First-principles data

[HSE06+D3] thiourea (CH4N2S) phase VI (space group Pnma), at 2 GPa: electron effective mass m* = 1.69 m_e
[DFT-r2SCAN] Pb₃CdSSe₃ (space group Imm2), -1% [100] uniaxial strain (remark: doubtful): electron effective mass m* = 0.43 m_e
[optB88-vdW] Sn₆Ge₇Pb₃ (space group Pm): computed band-gap energy = 0.00 eV
[SevenNet-l3i5 (machine-learned potential)] cobalt nickel germanide Co₇NiGe₄ (space group C2/m) (remark: without LO-TO splitting): highest Γ-point phonon frequency = 277 cm-1
[DFT-r2SCAN] fluorite-type PtAl2 (space group Fm-3m), +1% uniaxial strain along [111]: V/N = 17.2 Å³ per atom; vs expt.: unstrained PtAl2 (Fm-3m): volume = 17.20 Å³/atom (diffraction)
[DFT-r2SCAN] potassium gold arsenide K₅AuAs₂ (space group R-3m) (remark: doubtful): hole conductivity effective mass (directional harmonic mean) = 2.814 m_e
[DFT-PBEsol] iron platinum boride FePt₃B₄ (space group Pmm2): DOS within ~0.2 eV of EF = 0.348 states/eV per atom, DOS spin polarization near EF = -14.28 %, maximum spin magnetic moment on a single atom = 0.868 Bohr magnetons, magnetocrystalline anisotropy energy (positive for an easy axis) = -0.125 meV/atom, magnetocrystalline anisotropy constant K (K > 0 for an easy axis) = -2.022 MJ/m³, orbital part of the moment on the most strongly magnetic element = -0.023 Bohr magnetons
[MS2] intermetallic Cs₂AuBi (space group Cmcm) (remark: doubtful: it includes the strain energy of another functional's geometry): heat of formation = -0.41 eV atom⁻¹
[vdW-DF-cx] anti-K2NiF4-type Ca₄As₂O, biaxially strained by +1.5% in the (100) plane: electron effective mass m* = 0.27 m_e
[DFT-PBEsol] magnesium copper titanium selenide MgCu₂TiSe₄ (space group I-4): V/N = 22.4 Å³ per atom
[DFT-PBEsol] YRu₂BP (space group Cmcm): heat of formation = -0.75 eV atom⁻¹
[N12] ZnSc₂GeN₄ (space group I-42m): electron effective mass m* = 0.33 m_e
[PET-MAD-S 1.6+D3(BJ) (machine-learned potential)] barium scandium oxide Ba₃Sc₄O₉ (space group R-3), biaxially strained by -3% in the (0001) plane: V/N = 13.6 Å³ per atom
[SevenNet-l3i5 (machine-learned potential)] titanium molybdenum silicide Ti₃MoSi₄ (space group Pm), biaxially strained by -4.5% in the (001) plane: energy difference ΔE with respect to the unstrained lattice = 42.94 meV/atom, average in-plane stress (tensile positive) = -10.47 GPa
[DFT-PBEsol] intermetallic ScAuPd (space group P4/mmm): B0 = 141 GPa
[DFT (LDA)] CoPt7Si2 (space group I4/mmm): V/N = 14.5 Å³ per atom
[DFT-PBEsol] magnesium zinc cadmium selenide Mg₄ZnCdSe₆ (space group C2): hole conductivity effective mass (directional harmonic mean) = 0.406 m_e, median energy of optical transitions = 4.763 eV
[DFT-PBEsol] Nb₄Pd₄Si₃Ge (space group Pm), -2.4% [010] uniaxial strain: DOS within ~0.4 eV of EF = 0.560 states/eV per atom, energy difference ΔE with respect to the unstrained lattice = 3.561 meV/atom, σ_uniaxial (tensile > 0) = -3.165 GPa
[DFT-HSE06] In3Al3P2As4 (space group P3m1), -1.5% biaxial strain in the (0001) plane: V/N = 24.1 Å³ per atom
[DFT-r2SCAN] intermetallic Pd₄In₃Sn₃ (space group P-1): DOS within ~0.4 eV of EF = 0.346 states/eV per atom, energy difference ΔE with respect to the P2/c ordered configuration = 1.393 meV/atom
[MS-B86bl] CdSe (space group Fm-3m), +5.4% shear strain between [110] and [001]: computed band-gap energy = 0.00 eV; vs expt.: unstrained CdSe (hexagonal, P63mc): band gap = 1.8 eV
[HSE06+D3(BJ)] TiMoS₂Se₂ (space group P3m1), [11-20] axis strained by +3%, remaining dimensions unchanged: DOS within ~0.2 eV of EF = 0.130 states/eV per atom, energy difference ΔE with respect to the unstrained lattice = 9.413 meV/atom, σ_uniaxial (tensile > 0) = 5.289 GPa
[DFT-r2SCAN] intermetallic Zr₈Rh (space group I4/mmm): V/N = 21.6 Å³ per atom
[DFT-PBEsol] Ti₂VCN₂ (space group I4mm), pressurized to 8 GPa: V/N = 9.0 Å³ per atom
[RPA@r²SCAN] MgPdGa (space group I4mm) (remark: doubtful: it includes the strain energy of another functional's geometry): heat of formation = -0.58 eV atom⁻¹
[DFT-r2SCAN] intermetallic InSnBi (space group P-43m): V/N = 31.9 Å³ per atom
[DFT-HSE06] BaCaMnO4 (space group I4mm), +1% uniaxial strain along [001]: magnetic moment per atom = 0.00 μB per atom
[DFT-r2SCAN] SiTe₂ (space group I4/mcm): V/N = 26.8 Å³ per atom
[DFT-HSE06] gallium telluride Ga₂Te₅ (space group I4/m), +2% [100] uniaxial strain: computed band-gap energy = 1.66 eV; vs expt.: Ga2Te5 (I4/m): smallest direct gap = 1.36 eV (film, optical absorption corrected for scattering)
[rSCAN] Co3Pt2PdNi2 (space group Pmmm), -1.2% uniaxial strain along [001]: DOS within ~0.2 eV of EF = 0.819 states/eV per atom, DOS spin polarization near EF = -63.06 %, maximum spin magnetic moment on a single atom = 2.113 Bohr magnetons
[PET-OMat-S (machine-learned potential)] Mo2Co3 (space group R-3m): elastic stiffness c11 = 299.4 GPa, elastic stiffness c12 = 162.2 GPa, elastic stiffness c13 = 141.0 GPa, elastic stiffness c33 = 308.7 GPa, elastic stiffness c44 = 10.02 GPa
[DFT-PBEsol] NiGeO3 (space group R-3), R-3 order with 25% unlike pairs: V/N = 9.6 Å³ per atom